Calculated properties

Q: What does RPBE give for a two-dimensional (2D) nanosheet of ordered MoS0.5Se1.5 (uniaxial Δa/a0 = +2%, with a the shortest lattice vector)?
A: The strain energy Es is 3.642 meV/atom and the in-plane uniaxial stress (+ tensile, − compressive) is 1.887 N/m.

Q: What does DFT-PBE give for Sr2CoWS6 (space group Fm-3m, no. 225) (at 2 GPa)?
A: The mean atomic volume is 20.3 A^3/atom.

Q: What does GFN1-xTB (tight binding) give for ordered Mo0.25W0.75S1.5Se0.5 (space group Cm, no. 8) (uniaxial ε_[001] = +1.6%, ε⊥ = 0) (remark: doubtful)?
A: The average electron effective mass is 1.04 m_e.

Task: estimate the DFT-PBEsol result for CoPtCu2 (space group Pmmm, no. 47).
Answer: DOS near EF (about ±0.2 eV) 1.142 states/eV per atom, ⟨vF⟩ 2.581 10⁵ m/s, degree of spin polarisation around EF -71.27 % and largest on-site spin moment 1.727 μB

Q: What does MACE-MPA-0+D3(BJ) (machine-learned potential) give for stannite Cu2HgSnSe4 (+2.25% shear deformation between [001] and [110])?
A: The strain energy Es is 0.899 meV/atom and the shear component of the stress tensor is 0.527 GPa.

Q: What does DFT-r2SCAN give for K2PbCuBr6 (space group Fm-3m)?
A: The mass per unit volume is 4.237 g cm⁻³, the mean nearest-neighbor separation is 2.862 Å, the unit-cell edge length a is 10.91 Å and the ⟨dNN⟩ (K site, 12-fold coordination) is 3.860 Å.

Q: What does DFT-PBE give for YRu3SnSi (space group P-6m2, no. 187) (+2.4% (0001) biaxial strain)?
A: The theoretical band-gap energy is 0.00 eV.

Q: What does PBEsol0 give for ordered HgS0.5Se0.5 (space group P-4m2, no. 115) (-0.5% (001) biaxial strain)?
A: The theoretical band-gap energy is 0.00 eV.

Task: estimate the PET-OMat-S (machine-learned potential) result for LaMnZn2 (space group P4/mmm).
Answer: second-order elastic constant C44 39.09 GPa and Poisson's ratio (Hill) 0.296

Q: What does PBEsol+U give for MgCuO2 (space group P-6m2, no. 187) (+2% (0001) biaxial strain)?
A: The DOS near EF (about ±0.2 eV) is 0.310 states/eV per atom, the ⟨vF⟩ is 3.548 10⁵ m/s and the average in-plane stress (tensile positive) is 4.524 GPa.

Q: What does DFT-PBE give for MnFe2Si (space group R-3m, no. 166) (-3% (11-20) biaxial strain) (remark: doubtful)?
A: The theoretical band-gap energy is 0.00 eV.

Q: What does DFT-PBE give for CaBi2SnO6 (space group R-3, no. 148) (+0.75% (0001) biaxial strain)?
A: The relative change in the (0001) interplanar spacing is -0.291 %.

Task: estimate the PBE+D3(BJ) result for ordered W0.5Mo0.5S2 (space group P-6m2, no. 187).
Answer: GH 47.67 GPa, polycrystalline Young's modulus (Hill) 114.7 GPa, second-order elastic constant C11 243.0 GPa, second-order elastic constant C12 54.40 GPa and second-order elastic constant C13 10.90 GPa

Task: estimate the DFT (LDA) result for KBr (space group Pm-3m, no. 221) (at 8 GPa).
Answer: mean atomic volume 23.0 A^3/atom
Measurements on KBr (Fm-3m) at ambient pressure find a volume of 35.94 Å³/atom (diffraction).

Task: estimate the PET-OMat-S (machine-learned potential) result for NbMnFe4 (space group P-6m2, no. 187) ((0001) biaxial strain, ε∥ = +3%, ε⊥ = 0).
Answer: strain energy Es 18.78 meV/atom and average in-plane stress (tensile positive) 7.770 GPa

Task: estimate the DFT-r2SCAN result for Sc3Si2N3O4 (space group I-4m2, no. 119) (at 2.5 GPa).
Answer: mean atomic volume 9.4 A^3/atom